When potassium cuprate(III) (space group Cmcm) (temperature: 300) is calculated with HSE06 hybrid DFT, the lattice thermal conductivity along the most conductive direction at 300 K from the Boltzmann transport equation with HSE06 is 14.83 W/(m·K), the average isotopically pure lattice thermal conductivity at 300 K (BTE, HSE06) is 6.59 W/(m·K), the relative weight of the four-phonon channel in the scattering of phonons that carry heat, from HSE06-based Boltzmann transport at 300 K is 16.0 %, the mean free path above which phonons carry half of the heat at 300 K (Boltzmann transport, HSE06) is 8.1 nm, the lattice thermal conductivity κa at 300 K (Boltzmann transport, HSE06 hybrid functional) is 1.81 W/(m·K) and the κ_lat along the b axis at 300 K from the phonon Boltzmann equation in HSE06 is 2.86 W/(m·K).
We ran HSE06 hybrid DFT on ZnGa2SnN4 (space group I-4) (temperature: 300) and found that its lattice thermal conductivity along the most conductive direction at 300 K from the Boltzmann transport equation with HSE06 is 65.39 W/(m·K), its average isotopically pure lattice thermal conductivity at 300 K (BTE, HSE06) is 72.65 W/(m·K), its relative weight of the four-phonon channel in the scattering of phonons that carry heat, from HSE06-based Boltzmann transport at 300 K is 3.1 %, its mean free path above which phonons carry half of the heat at 300 K (Boltzmann transport, HSE06) is 310.4 nm, its lattice thermal conductivity κa at 300 K (Boltzmann transport, HSE06 hybrid functional) is 64.15 W/(m·K) and its κ_lat along the b axis at 300 K from the phonon Boltzmann equation in HSE06 is 64.15 W/(m·K).
We ran HSE06 hybrid DFT on ordered Ga0.5Al0.5N (space group P3m1) (temperature: 300) and found that its lattice thermal conductivity along the most conductive direction at 300 K from the Boltzmann transport equation with HSE06 is 213.37 W/(m·K), its average isotopically pure lattice thermal conductivity at 300 K (BTE, HSE06) is 200.84 W/(m·K), its relative weight of the four-phonon channel in the scattering of phonons that carry heat, from HSE06-based Boltzmann transport at 300 K is 3.0 %, its mean free path above which phonons carry half of the heat at 300 K (Boltzmann transport, HSE06) is 524.3 nm, its lattice thermal conductivity κa at 300 K (Boltzmann transport, HSE06 hybrid functional) is 213.37 W/(m·K) and its κ_lat along the b axis at 300 K from the phonon Boltzmann equation in HSE06 is 213.37 W/(m·K).
When T′-phase lanthanum copper oxide (temperature: 300) is calculated with HSE06 hybrid DFT (remark: without scattering by spins, k-mesh untested), the lattice thermal conductivity along the most conductive direction at 300 K from the Boltzmann transport equation with HSE06 is 8.53 W/(m·K), the average isotopically pure lattice thermal conductivity at 300 K (BTE, HSE06) is 7.23 W/(m·K), the lattice thermal conductivity κa at 300 K (Boltzmann transport, HSE06 hybrid functional) is 8.53 W/(m·K), the κ_lat along the b axis at 300 K from the phonon Boltzmann equation in HSE06 is 8.53 W/(m·K) and the component of the lattice thermal conductivity tensor along c at 300 K (DFT-HSE06, BTE) is 4.54 W/(m·K).
We ran HSE06 hybrid DFT on Cs3Cu5O4 (space group C2/m) (temperature: 300) and found that its lattice thermal conductivity along the most conductive direction at 300 K from the Boltzmann transport equation with HSE06 is 0.60 W/(m·K), its average isotopically pure lattice thermal conductivity at 300 K (BTE, HSE06) is 0.41 W/(m·K), its relative weight of the four-phonon channel in the scattering of phonons that carry heat, from HSE06-based Boltzmann transport at 300 K is 27.2 %, its mean free path above which phonons carry half of the heat at 300 K (Boltzmann transport, HSE06) is 1.4 nm, its lattice thermal conductivity κa at 300 K (Boltzmann transport, HSE06 hybrid functional) is 0.25 W/(m·K) and its κ_lat along the b axis at 300 K from the phonon Boltzmann equation in HSE06 is 0.37 W/(m·K).
When Mg2BN2Cl (space group P-6m2) (temperature: 300) is calculated with HSE06 hybrid DFT, the lattice thermal conductivity along the most conductive direction at 300 K from the Boltzmann transport equation with HSE06 is 11.58 W/(m·K), the average isotopically pure lattice thermal conductivity at 300 K (BTE, HSE06) is 10.01 W/(m·K), the relative weight of the four-phonon channel in the scattering of phonons that carry heat, from HSE06-based Boltzmann transport at 300 K is 25.8 %, the mean free path above which phonons carry half of the heat at 300 K (Boltzmann transport, HSE06) is 10.1 nm, the lattice thermal conductivity κa at 300 K (Boltzmann transport, HSE06 hybrid functional) is 11.58 W/(m·K) and the κ_lat along the b axis at 300 K from the phonon Boltzmann equation in HSE06 is 11.58 W/(m·K).
We ran HSE06 hybrid DFT on CaAs2O6 (space group P-31m) (temperature: 300) and found that its lattice thermal conductivity along the most conductive direction at 300 K from the Boltzmann transport equation with HSE06 is 23.21 W/(m·K), its average isotopically pure lattice thermal conductivity at 300 K (BTE, HSE06) is 18.16 W/(m·K), its relative weight of the four-phonon channel in the scattering of phonons that carry heat, from HSE06-based Boltzmann transport at 300 K is 3.7 %, its mean free path above which phonons carry half of the heat at 300 K (Boltzmann transport, HSE06) is 39.2 nm, its lattice thermal conductivity κa at 300 K (Boltzmann transport, HSE06 hybrid functional) is 23.21 W/(m·K) and its κ_lat along the b axis at 300 K from the phonon Boltzmann equation in HSE06 is 23.21 W/(m·K).
When germanium(IV) oxide (space group P2/m) (temperature: 300) is calculated with HSE06 hybrid DFT, the lattice thermal conductivity along the most conductive direction at 300 K from the Boltzmann transport equation with HSE06 is 43.73 W/(m·K), the average isotopically pure lattice thermal conductivity at 300 K (BTE, HSE06) is 27.35 W/(m·K), the relative weight of the four-phonon channel in the scattering of phonons that carry heat, from HSE06-based Boltzmann transport at 300 K is 2.2 %, the mean free path above which phonons carry half of the heat at 300 K (Boltzmann transport, HSE06) is 71.0 nm, the lattice thermal conductivity κa at 300 K (Boltzmann transport, HSE06 hybrid functional) is 16.02 W/(m·K) and the κ_lat along the b axis at 300 K from the phonon Boltzmann equation in HSE06 is 43.73 W/(m·K). Experiment gives GeO2 (P42/mnm) a thermal conductivity of 52.9 W/(m K) (film, 1100 nm, along c, 300 K, time-domain thermoreflectance).
When 1T-SnSe2 (space group P-3m1) (temperature: 300) is calculated with HSE06+D3, the lattice thermal conductivity along the most conductive direction at 300 K from the Boltzmann transport equation with HSE06 is 9.55 W/(m·K), the average isotopically pure lattice thermal conductivity at 300 K (BTE, HSE06) is 7.20 W/(m·K), the relative weight of the four-phonon channel in the scattering of phonons that carry heat, from HSE06-based Boltzmann transport at 300 K is 4.5 %, the mean free path above which phonons carry half of the heat at 300 K (Boltzmann transport, HSE06) is 30.0 nm, the lattice thermal conductivity κa at 300 K (Boltzmann transport, HSE06 hybrid functional) is 9.55 W/(m·K) and the κ_lat along the b axis at 300 K from the phonon Boltzmann equation in HSE06 is 9.55 W/(m·K). In the lab, SnSe2 (P-3m1) shows a thermal conductivity of 6.9 W/(m K) (single crystal, in the basal plane, 300 K, laser flash).
When B2OS2 (space group P-3m1) (temperature: 300) is calculated with HSE06+D3, the lattice thermal conductivity along the most conductive direction at 300 K from the Boltzmann transport equation with HSE06 is 72.83 W/(m·K), the average isotopically pure lattice thermal conductivity at 300 K (BTE, HSE06) is 52.05 W/(m·K), the relative weight of the four-phonon channel in the scattering of phonons that carry heat, from HSE06-based Boltzmann transport at 300 K is 9.0 %, the mean free path above which phonons carry half of the heat at 300 K (Boltzmann transport, HSE06) is 174.3 nm, the lattice thermal conductivity κa at 300 K (Boltzmann transport, HSE06 hybrid functional) is 72.83 W/(m·K) and the κ_lat along the b axis at 300 K from the phonon Boltzmann equation in HSE06 is 72.83 W/(m·K).
We ran HSE06 hybrid DFT on Be6SiO8 (space group P-42m) (temperature: 300) and found that its lattice thermal conductivity along the most conductive direction at 300 K from the Boltzmann transport equation with HSE06 is 108.79 W/(m·K), its average isotopically pure lattice thermal conductivity at 300 K (BTE, HSE06) is 105.52 W/(m·K), its relative weight of the four-phonon channel in the scattering of phonons that carry heat, from HSE06-based Boltzmann transport at 300 K is 1.9 %, its mean free path above which phonons carry half of the heat at 300 K (Boltzmann transport, HSE06) is 102.2 nm, its lattice thermal conductivity κa at 300 K (Boltzmann transport, HSE06 hybrid functional) is 101.59 W/(m·K) and its κ_lat along the b axis at 300 K from the phonon Boltzmann equation in HSE06 is 101.59 W/(m·K).
When V2BrClF4 (space group P2/m) (temperature: 300) is calculated with HSE06+D3 (remark: without scattering by spins, k-mesh untested), the lattice thermal conductivity along the most conductive direction at 300 K from the Boltzmann transport equation with HSE06 is 11.27 W/(m·K), the average isotopically pure lattice thermal conductivity at 300 K (BTE, HSE06) is 7.60 W/(m·K), the lattice thermal conductivity κa at 300 K (Boltzmann transport, HSE06 hybrid functional) is 0.85 W/(m·K), the κ_lat along the b axis at 300 K from the phonon Boltzmann equation in HSE06 is 11.27 W/(m·K) and the component of the lattice thermal conductivity tensor along c at 300 K (DFT-HSE06, BTE) is 10.53 W/(m·K).
We ran HSE06 hybrid DFT on GaAlO3 (space group R-3) (temperature: 300) and found that its lattice thermal conductivity along the most conductive direction at 300 K from the Boltzmann transport equation with HSE06 is 17.16 W/(m·K), its average isotopically pure lattice thermal conductivity at 300 K (BTE, HSE06) is 15.84 W/(m·K), its relative weight of the four-phonon channel in the scattering of phonons that carry heat, from HSE06-based Boltzmann transport at 300 K is 3.8 %, its mean free path above which phonons carry half of the heat at 300 K (Boltzmann transport, HSE06) is 64.4 nm, its lattice thermal conductivity κa at 300 K (Boltzmann transport, HSE06 hybrid functional) is 15.00 W/(m·K) and its κ_lat along the b axis at 300 K from the phonon Boltzmann equation in HSE06 is 15.00 W/(m·K).
We ran HSE06 hybrid DFT on ZrSnO4 (space group Pmmm) (temperature: 300) and found that its lattice thermal conductivity along the most conductive direction at 300 K from the Boltzmann transport equation with HSE06 is 32.28 W/(m·K), its average isotopically pure lattice thermal conductivity at 300 K (BTE, HSE06) is 25.79 W/(m·K), its relative weight of the four-phonon channel in the scattering of phonons that carry heat, from HSE06-based Boltzmann transport at 300 K is 4.6 %, its mean free path above which phonons carry half of the heat at 300 K (Boltzmann transport, HSE06) is 50.4 nm, its lattice thermal conductivity κa at 300 K (Boltzmann transport, HSE06 hybrid functional) is 21.78 W/(m·K) and its κ_lat along the b axis at 300 K from the phonon Boltzmann equation in HSE06 is 21.17 W/(m·K).
When ZnBeS2 (space group I-42d) (temperature: 300) is calculated with HSE06 hybrid DFT, the lattice thermal conductivity along the most conductive direction at 300 K from the Boltzmann transport equation with HSE06 is 21.30 W/(m·K), the average isotopically pure lattice thermal conductivity at 300 K (BTE, HSE06) is 22.22 W/(m·K), the relative weight of the four-phonon channel in the scattering of phonons that carry heat, from HSE06-based Boltzmann transport at 300 K is 7.1 %, the mean free path above which phonons carry half of the heat at 300 K (Boltzmann transport, HSE06) is 247.1 nm, the lattice thermal conductivity κa at 300 K (Boltzmann transport, HSE06 hybrid functional) is 21.30 W/(m·K) and the κ_lat along the b axis at 300 K from the phonon Boltzmann equation in HSE06 is 21.30 W/(m·K).
When Cs2CuTaSe4 (space group Fddd) (temperature: 300) is calculated with HSE06 hybrid DFT, the lattice thermal conductivity along the most conductive direction at 300 K from the Boltzmann transport equation with HSE06 is 0.70 W/(m·K), the average isotopically pure lattice thermal conductivity at 300 K (BTE, HSE06) is 0.37 W/(m·K), the relative weight of the four-phonon channel in the scattering of phonons that carry heat, from HSE06-based Boltzmann transport at 300 K is 24.5 %, the mean free path above which phonons carry half of the heat at 300 K (Boltzmann transport, HSE06) is 2.9 nm, the lattice thermal conductivity κa at 300 K (Boltzmann transport, HSE06 hybrid functional) is 0.70 W/(m·K) and the κ_lat along the b axis at 300 K from the phonon Boltzmann equation in HSE06 is 0.22 W/(m·K).
We ran HSE06 hybrid DFT on bismuth pyrotitanate (space group P2_1) (temperature: 300) and found that its lattice thermal conductivity along the most conductive direction at 300 K from the Boltzmann transport equation with HSE06 is 1.82 W/(m·K), its average isotopically pure lattice thermal conductivity at 300 K (BTE, HSE06) is 1.34 W/(m·K), its relative weight of the four-phonon channel in the scattering of phonons that carry heat, from HSE06-based Boltzmann transport at 300 K is 15.6 %, its mean free path above which phonons carry half of the heat at 300 K (Boltzmann transport, HSE06) is 8.2 nm, its lattice thermal conductivity κa at 300 K (Boltzmann transport, HSE06 hybrid functional) is 1.82 W/(m·K) and its κ_lat along the b axis at 300 K from the phonon Boltzmann equation in HSE06 is 1.15 W/(m·K).
We ran HSE06 hybrid DFT on Sr2HgGe (space group Fm-3m) (temperature: 300) and found that its lattice thermal conductivity along the most conductive direction at 300 K from the Boltzmann transport equation with HSE06 is 0.88 W/(m·K), its average isotopically pure lattice thermal conductivity at 300 K (BTE, HSE06) is 0.89 W/(m·K), its relative weight of the four-phonon channel in the scattering of phonons that carry heat, from HSE06-based Boltzmann transport at 300 K is 11.9 %, its mean free path above which phonons carry half of the heat at 300 K (Boltzmann transport, HSE06) is 3.4 nm, its lattice thermal conductivity κa at 300 K (Boltzmann transport, HSE06 hybrid functional) is 0.88 W/(m·K) and its κ_lat along the b axis at 300 K from the phonon Boltzmann equation in HSE06 is 0.88 W/(m·K).
We ran HSE06 hybrid DFT on cubic boron nitride (temperature: 300) and found that its lattice thermal conductivity along the most conductive direction at 300 K from the Boltzmann transport equation with HSE06 is 971.39 W/(m·K), its average isotopically pure lattice thermal conductivity at 300 K (BTE, HSE06) is 2143.15 W/(m·K), its relative weight of the four-phonon channel in the scattering of phonons that carry heat, from HSE06-based Boltzmann transport at 300 K is 0.5 %, its mean free path above which phonons carry half of the heat at 300 K (Boltzmann transport, HSE06) is 383.5 nm, its lattice thermal conductivity κa at 300 K (Boltzmann transport, HSE06 hybrid functional) is 971.39 W/(m·K) and its κ_lat along the b axis at 300 K from the phonon Boltzmann equation in HSE06 is 971.39 W/(m·K). Measurements on it find a thermal conductivity of 7.4 W/(cm K) (zinc blende, 300 K, highest experimentally achieved).
We ran HSE06 hybrid DFT on Be5PtTe6 (space group P4_2/mmc) (temperature: 300) and found that its lattice thermal conductivity along the most conductive direction at 300 K from the Boltzmann transport equation with HSE06 is 37.49 W/(m·K), its average isotopically pure lattice thermal conductivity at 300 K (BTE, HSE06) is 36.73 W/(m·K), its relative weight of the four-phonon channel in the scattering of phonons that carry heat, from HSE06-based Boltzmann transport at 300 K is 7.0 %, its mean free path above which phonons carry half of the heat at 300 K (Boltzmann transport, HSE06) is 115.6 nm, its lattice thermal conductivity κa at 300 K (Boltzmann transport, HSE06 hybrid functional) is 37.49 W/(m·K) and its κ_lat along the b axis at 300 K from the phonon Boltzmann equation in HSE06 is 37.49 W/(m·K).
We ran HSE06 hybrid DFT on liberite (lithium beryllium silicate) (temperature: 300) and found that its lattice thermal conductivity along the most conductive direction at 300 K from the Boltzmann transport equation with HSE06 is 26.22 W/(m·K), its average isotopically pure lattice thermal conductivity at 300 K (BTE, HSE06) is 25.00 W/(m·K), its relative weight of the four-phonon channel in the scattering of phonons that carry heat, from HSE06-based Boltzmann transport at 300 K is 3.8 %, its mean free path above which phonons carry half of the heat at 300 K (Boltzmann transport, HSE06) is 74.6 nm, its lattice thermal conductivity κa at 300 K (Boltzmann transport, HSE06 hybrid functional) is 24.84 W/(m·K) and its κ_lat along the b axis at 300 K from the phonon Boltzmann equation in HSE06 is 22.86 W/(m·K).
When InMoO3 (space group R3c) (temperature: 300) is calculated with HSE06 hybrid DFT (remark: without scattering by spins), the lattice thermal conductivity along the most conductive direction at 300 K from the Boltzmann transport equation with HSE06 is 16.63 W/(m·K), the average isotopically pure lattice thermal conductivity at 300 K (BTE, HSE06) is 16.72 W/(m·K), the lattice thermal conductivity κa at 300 K (Boltzmann transport, HSE06 hybrid functional) is 16.63 W/(m·K), the κ_lat along the b axis at 300 K from the phonon Boltzmann equation in HSE06 is 16.63 W/(m·K) and the component of the lattice thermal conductivity tensor along c at 300 K (DFT-HSE06, BTE) is 16.21 W/(m·K).
When CsGaOCl2 (space group Pbcm) (temperature: 300) is calculated with HSE06 hybrid DFT, the lattice thermal conductivity along the most conductive direction at 300 K from the Boltzmann transport equation with HSE06 is 1.19 W/(m·K), the average isotopically pure lattice thermal conductivity at 300 K (BTE, HSE06) is 0.60 W/(m·K), the relative weight of the four-phonon channel in the scattering of phonons that carry heat, from HSE06-based Boltzmann transport at 300 K is 24.9 %, the mean free path above which phonons carry half of the heat at 300 K (Boltzmann transport, HSE06) is 2.0 nm, the lattice thermal conductivity κa at 300 K (Boltzmann transport, HSE06 hybrid functional) is 0.31 W/(m·K) and the κ_lat along the b axis at 300 K from the phonon Boltzmann equation in HSE06 is 0.29 W/(m·K).
When Sr5Ti2N6 (space group C2/c) is calculated with HSE06 hybrid DFT, the lattice thermal conductivity along the most conductive direction at 300 K from the Boltzmann transport equation with HSE06 is 1.95 W/(m·K).